{"compound": "FePt2Ni", "space_group": "P4/mmm", "system": "at 1.5 GPa", "method": "DFT-r2SCAN", "density of states N(E) averaged over approximately E_F ± 0.2 eV [states/eV per atom]": 0.574, "average v_F [10⁵ m/s]": 4.338, "spin polarisation in the vicinity of the Fermi level [%]": -53.57, "largest single-site spin moment (m_max) [μB]": 3.455}
{"compound": "SnZn2Se2Te", "space_group": "P-3m1", "method": "RPBE", "density of states N(E) averaged over approximately E_F ± 0.2 eV [states/eV per atom]": 0.141}
{"compound": "cubic perovskite lanthanum manganite", "system": "at 3 GPa", "method": "DFT-PBE", "density of states N(E) averaged over approximately E_F ± 0.2 eV [states/eV per atom]": 0.232, "spin polarisation in the vicinity of the Fermi level [%]": -24.89, "largest single-site spin moment (m_max) [μB]": 2.949, "measured": "LaMnO3 (Pnma) at ambient pressure: ordered moment = 3.7 μB (for Mn)"}
{"compound": "Sn2GeSi", "space_group": "Pmm2", "system": "+0.5% biaxial strain in the (001) plane", "method": "DFT-PBEsol", "density of states N(E) averaged over approximately E_F ± 0.2 eV [states/eV per atom]": 0.057}
{"compound": "Cu6AlGa", "space_group": "Pmm2", "system": "at 5 GPa", "method": "r2SCAN+D3(BJ)", "density of states N(E) averaged over approximately E_F ± 0.2 eV [states/eV per atom]": 0.288}
{"compound": "Pr2CuS4", "space_group": "I4/mmm", "system": "at 3 GPa", "method": "DFT-PBEsol", "density of states N(E) averaged over approximately E_F ± 0.2 eV [states/eV per atom]": 2.362, "spin polarisation in the vicinity of the Fermi level [%]": 95.57, "largest single-site spin moment (m_max) [μB]": 1.880}
{"compound": "Pd2GeSi", "space_group": "P21", "system": "-0.8% biaxial strain in the (001) plane", "method": "DFT-PBEsol", "density of states N(E) averaged over approximately E_F ± 0.2 eV [states/eV per atom]": 0.290, "strain energy [meV per atom]": 0.682, "direction-averaged in-plane stress σ_ip (positive for tension) [GPa]": -0.951}
{"compound": "CoNiGeSi", "space_group": "P21", "system": "+1% uniaxial strain along [010]", "method": "DFT-PBE", "density of states N(E) averaged over approximately E_F ± 0.2 eV [states/eV per atom]": 0.452}
{"compound": "L10 NiFe", "space_group": "P4/mmm", "method": "DFT (LDA)", "density of states N(E) averaged over approximately E_F ± 0.2 eV [states/eV per atom]": 0.744, "average v_F [10⁵ m/s]": 3.938, "spin polarisation in the vicinity of the Fermi level [%]": -5.53, "largest single-site spin moment (m_max) [μB]": 2.300, "measured": "Fe0.5Ni0.5 (alloy, Fm-3m): ordered moment = 2.6 μB (for Fe, neutron diffraction and magnetometry)"}
{"compound": "PbGe", "space_group": "I-4m2", "method": "DFT-PBE", "density of states N(E) averaged over approximately E_F ± 0.2 eV [states/eV per atom]": 0.550, "average v_F [10⁵ m/s]": 11.18}
{"compound": "AuCuIn", "space_group": "Cmcm", "system": "+2% biaxial strain in the (001) plane", "method": "DFT (LDA)", "density of states N(E) averaged over approximately E_F ± 0.2 eV [states/eV per atom]": 0.280}
{"compound": "NbRu2Al", "space_group": "Fm-3m", "method": "DFT-PBEsol", "density of states N(E) averaged over approximately E_F ± 0.2 eV [states/eV per atom]": 0.080, "ħω_p (directional average) [eV]": 1.595, "direction-averaged resistivity scaling figure of merit (ρ_0λ) [10⁻¹⁶ Ω m²]": 82.27}
{"compound": "La3YN", "space_group": "Pm-3m", "system": "on the lattice of La3InN", "method": "WC", "density of states N(E) averaged over approximately E_F ± 0.2 eV [states/eV per atom]": 0.964}
{"compound": "Mg6Zn2BN", "space_group": "P4/mmm", "method": "WC", "density of states N(E) averaged over approximately E_F ± 0.2 eV [states/eV per atom]": 0.421}
{"compound": "MoW", "space_group": "P3m1", "method": "DFT-PBEsol", "density of states N(E) averaged over approximately E_F ± 0.2 eV [states/eV per atom]": 0.783}
{"compound": "Ba2AgAuP2", "space_group": "P-6m2", "method": "DFT-PBEsol", "remark": "doubtful", "density of states N(E) averaged over approximately E_F ± 0.2 eV [states/eV per atom]": 0.073}
{"compound": "C49-titanium disilicide", "method": "DFT-PBEsol", "density of states N(E) averaged over approximately E_F ± 0.2 eV [states/eV per atom]": 0.262}
{"compound": "HfSnSe2Te2", "system": "two-dimensional (2D) nanosheet", "method": "DFT-PBE", "density of states N(E) averaged over approximately E_F ± 0.2 eV [states/eV per atom]": 0.184}
{"compound": "VAl2", "space_group": "P6/mmm", "method": "DFT-PBE", "density of states N(E) averaged over approximately E_F ± 0.2 eV [states/eV per atom]": 0.956, "average v_F [10⁵ m/s]": 2.343}
{"compound": "LiAg2Al", "space_group": "Fm-3m", "method": "optB88-vdW", "density of states N(E) averaged over approximately E_F ± 0.2 eV [states/eV per atom]": 0.277, "average v_F [10⁵ m/s]": 12.03, "G_VRH [GPa]": 32.24, "modulus of elasticity (Hill average) [GPa]": 84.56, "elastic stiffness c11 [GPa]": 95.04, "elastic stiffness c12 [GPa]": 64.51}
{"compound": "W4GaAlC2", "space_group": "P-6m2", "system": "-1% uniaxial strain along [0001]", "method": "SCAN", "density of states N(E) averaged over approximately E_F ± 0.2 eV [states/eV per atom]": 0.485}
{"compound": "VPS4", "system": "sheet", "method": "DFT-PBE", "density of states N(E) averaged over approximately E_F ± 0.2 eV [states/eV per atom]": 0.396}
{"compound": "manganese mononitride (MnN)", "space_group": "P63mc", "system": "+2% biaxial strain in the (0001) plane", "method": "DFT-PBEsol", "density of states N(E) averaged over approximately E_F ± 0.2 eV [states/eV per atom]": 0.808, "average v_F [10⁵ m/s]": 2.907, "spin polarisation in the vicinity of the Fermi level [%]": -49.07, "largest single-site spin moment (m_max) [μB]": 1.221, "strain energy [meV per atom]": 5.649, "direction-averaged in-plane stress σ_ip (positive for tension) [GPa]": 4.456, "measured": "unstrained MnN (theta-MnN, tetragonally distorted NaCl type, I4/mmm): ordered moment = 3.3 μB (for Mn, 300 K, neutron powder diffraction)"}
{"compound": "VNbCo6", "space_group": "P4/mmm", "method": "DFT (LDA)", "density of states N(E) averaged over approximately E_F ± 0.2 eV [states/eV per atom]": 0.947}
{"compound": "HfNi2Si2", "space_group": "I4/mmm", "system": "at 9 GPa", "method": "MS2", "density of states N(E) averaged over approximately E_F ± 0.2 eV [states/eV per atom]": 0.515}
{"compound": "Co2PCl", "space_group": "P-4m2", "method": "DFT-PBE", "density of states N(E) averaged over approximately E_F ± 0.2 eV [states/eV per atom]": 1.170, "average v_F [10⁵ m/s]": 1.489, "spin polarisation in the vicinity of the Fermi level [%]": -63.29, "largest single-site spin moment (m_max) [μB]": 0.886}
{"compound": "MoNbSe4", "space_group": "P-6m2", "method": "DFT-r2SCAN", "density of states N(E) averaged over approximately E_F ± 0.2 eV [states/eV per atom]": 0.440}
{"compound": "PdCo2RuGe2", "space_group": "P-6m2", "system": "at 5 GPa", "method": "DFT-PBE", "remark": "doubtful", "density of states N(E) averaged over approximately E_F ± 0.2 eV [states/eV per atom]": 1.166}
{"compound": "WReS2Te2", "space_group": "P-6m2", "method": "r2SCAN+D3(BJ)", "density of states N(E) averaged over approximately E_F ± 0.2 eV [states/eV per atom]": 0.298}
{"compound": "Na5NiSN2", "space_group": "P4/mmm", "method": "DFT (LDA)", "density of states N(E) averaged over approximately E_F ± 0.2 eV [states/eV per atom]": 0.527, "spin polarisation in the vicinity of the Fermi level [%]": 98.25, "largest single-site spin moment (m_max) [μB]": 0.418}
{"compound": "CsCl-type ruthenium aluminide", "system": "-4.5% uniaxial strain along [001]", "method": "DFT (LDA)", "density of states N(E) averaged over approximately E_F ± 0.2 eV [states/eV per atom]": 0.726, "average v_F [10⁵ m/s]": 5.909, "strain energy [meV per atom]": 22.45, "applied uniaxial stress (σ > 0 for tension) [GPa]": -12.98}
{"compound": "Cr2SeTe", "space_group": "P-3m1", "method": "SCAN", "density of states N(E) averaged over approximately E_F ± 0.2 eV [states/eV per atom]": 0.355, "spin polarisation in the vicinity of the Fermi level [%]": 99.62, "largest single-site spin moment (m_max) [μB]": 3.949}